Computed values

HSE06 hybrid DFT gives ruthenium diboride (#59) ((010) biaxial strain, ε = -0.5%) a DOS near EF (about ±0.2 eV) of 0.121 states/eV per atom.

LDA (VWN) predicts that Ti2GaSb3 (P-4m2) has a DOS near EF (about ±0.2 eV) of 0.485 states/eV per atom.

r2SCAN meta-GGA gives manganese aluminum boride MAB phase ((001) biaxial strain, ε = +2%) a DOS near EF (about ±0.2 eV) of 0.345 states/eV per atom, a degree of spin polarisation around EF of 42.37 %, a maximum site-projected spin moment of 0.582 Bohr magnetons, an E_strain of 12.22 meV/atom and an average in-plane stress (tensile positive) of 10.41 GPa. In the lab, unstrained Mn2AlB2 (Cmmm) shows an ordered moment of 0.71 μB (for Mn, 1.6 K, neutron powder diffraction).

WC gives Mg2RuIn (#44) a DOS near EF (about ±0.2 eV) of 0.308 states/eV per atom and a ⟨vF⟩ of 4.434 10⁵ m/s.

DFT (PBEsol) gives AgAs (P-3m1) a DOS near EF (about ±0.2 eV) of 0.406 states/eV per atom, a ⟨vF⟩ of 7.230 10⁵ m/s, a free-carrier plasma energy averaged over all directions of 5.593 eV, a Drude plasma frequency for light polarized in the basal plane of 5.570 eV, a c-axis Drude plasma frequency of 5.639 eV and a direction-averaged resistivity scaling figure of merit (ρ0λ) of 12.80 10⁻¹⁶ Ω m².

r2SCAN meta-GGA predicts that Cu2Al3 (#164) has a DOS near EF (about ±0.2 eV) of 0.208 states/eV per atom.

r2SCAN meta-GGA gives AlAu3 (#221) a DOS near EF (about ±0.2 eV) of 0.300 states/eV per atom and a ⟨vF⟩ of 11.83 10⁵ m/s.

TM gives CaLaNiCu (#38) (-4.5% strain along [001], no Poisson relaxation) a DOS near EF (about ±0.2 eV) of 0.750 states/eV per atom and a ⟨vF⟩ of 3.446 10⁵ m/s.

OFR2 predicts that SrAgIn2Sn (I4mm) has a DOS near EF (about ±0.2 eV) of 0.225 states/eV per atom.

vdW-DF2 predicts that SrRhGe3 (I4mm) (at 2.5 GPa) has a DOS near EF (about ±0.2 eV) of 0.404 states/eV per atom.

r2SCAN+rVV10 gives CoBiTe (Pmn21) a DOS near EF (about ±0.2 eV) of 0.388 states/eV per atom.

HSEsol predicts that Al5N2As3 (#160) (constrained to the Al5N2P3 lattice) has a DOS near EF (about ±0.2 eV) of 0.034 states/eV per atom.

r2SCAN+SOC predicts that BaEuIr2Ge6 (Amm2) has a DOS near EF (about ±0.2 eV) of 0.619 states/eV per atom, a maximum site-projected spin moment of 6.403 Bohr magnetons and a maximum absolute m_orb over all atomic sites of 0.350 Bohr magnetons.

SCAN+rVV10 predicts that Ta4WCr (#123) has a DOS near EF (about ±0.2 eV) of 1.060 states/eV per atom.

HISS predicts that FeCoNi2 (#123) ((001) biaxial strain, ε = -1%) (remark: doubtful: it relaxed to a cell whose proportions differ from the given one's by over 8%) has a DOS near EF (about ±0.2 eV) of 0.321 states/eV per atom, a degree of spin polarisation around EF of -54.24 %, a maximum site-projected spin moment of 3.431 Bohr magnetons, an E_strain of 0.867 meV/atom and an average in-plane stress (tensile positive) of -1.320 GPa.

HSE06 hybrid DFT predicts that Mg4RhPd2Au (#166) (+2% uniaxial deformation along [0001]) has a DOS near EF (about ±0.2 eV) of 0.366 states/eV per atom, an E_strain of 3.191 meV/atom and a uniaxial stress (+ tensile, − compressive) of 3.038 GPa.